At the HSE level, half-Heusler lithium zinc arsenide shows a calculated energy band gap of 1.60 eV. Measurements on it find a band gap of 1.51 eV (300 K, optical absorption edge). At the r²SCAN level, CoLi2H4 (space group I4/mmm) shows a calculated energy band gap of 0.00 eV. According to HSE, TlCdICl2 (space group C2/c) has a calculated energy band gap of 2.35 eV. According to DD-r2SCANH with spin-orbit coupling, Zn2VN3 (space group Cmc21) has a calculated energy band gap of 2.31 eV. In experiments on Zn2VN3 (alloy, P63mc), the band gap is 2.15 eV (film, optical transmittance edge). According to r²SCAN, Al3La2SiH2 (space group P1) has a calculated energy band gap of 0.00 eV. According to r²SCAN, NaSbTe2 (space group C2/c) has a calculated energy band gap of 0.52 eV. Measurements on NaSbTe2 (alloy, Fm-3m) find a band gap of 0.47 eV. At the r2SCAN+rVV10 level, Tl2CuSbSe3 (space group P213) shows a calculated energy band gap of 0.82 eV. According to r2SCAN+U, FeCoSrO4 (space group Cc) has a calculated energy band gap of 1.54 eV. According to r2SCAN+rVV10, BiAg3Cs3As (space group R3m) has a calculated energy band gap of 1.49 eV. According to r2SCAN+U, RuNiKO4 (space group Pm) has a calculated energy band gap of 0.11 eV. At the HSE level, BiAgCa (space group P63/mmc) shows a calculated energy band gap of 0.00 eV. According to vdW-DF3-opt2, CdCl2-type cadmium dibromide has a calculated energy band gap of 2.54 eV. In experiments on CdBr2 (R-3m), the band gap is 4.5 eV. At the r2SCAN+rVV10 level, ThSeS (space group Pnma) shows a calculated energy band gap of 0.79 eV. According to HSE, disodium peroxide (space group P-62m) has a calculated energy band gap of 3.95 eV. According to GGA-PBE, HgK2Cl6 (space group Fm-3m) has a calculated energy band gap of 0.00 eV. According to GW (G0W0@r2SCAN), CsRbCaSi4 (space group P21/m) (start: r²SCAN) has a calculated energy band gap of 2.52 eV. At the HSE level, FeNa2F4 (space group Cmmm) shows a calculated energy band gap of 3.47 eV. According to HSE, RbTe (space group Pmma) has a calculated energy band gap of 1.42 eV. According to GGA-PBE, EuOHCl (space group P63mc) has a calculated energy band gap of 0.10 eV. According to r²SCAN, Tb2O3 (space group C2/m) (remark: 4f levels left out) has a calculated energy band gap of 4.52 eV. Experiment gives Tb2O3 (Ia-3) a band gap of 3.8 eV (optical edge). According to HSE, Sc2BaOF6 (space group Amm2) has a calculated energy band gap of 6.87 eV. According to HSE, PbBa3Br8 (space group I4/mmm) has a calculated energy band gap of 4.61 eV. According to DD-r2SCANH with spin-orbit coupling, Au3CsSe2 (space group P-3m1) has a calculated energy band gap of 2.90 eV. At the r2SCAN+rVV10 level, WPb2SrO6 (space group R3) shows a calculated energy band gap of 2.81 eV. According to r²SCAN, IrCsSe2 (space group P-3m1) has a calculated energy band gap of 1.33 eV. According to r²SCAN, Pt6BaB4 (space group P6/mmm) has a calculated energy band gap of 0.00 eV. According to r²SCAN, CrGe3O8 (space group Cmmm) has a calculated energy band gap of 0.52 eV. At the HSE level, InLiBr2 (space group I4/mcm) shows a calculated energy band gap of 1.21 eV. According to r²SCAN, Ti6Al2H (space group Fm-3m) has a calculated energy band gap of 0.00 eV. According to r²SCAN, Hf2MoBe3 (space group P63/mmc) has a calculated energy band gap of 0.00 eV. According to GGA-PBE, ScNi (space group Pnma) has a calculated energy band gap of 0.00 eV. According to r2SCAN+rVV10, SnCuNaTe2 (space group P4/nmm) has a calculated energy band gap of 0.68 eV.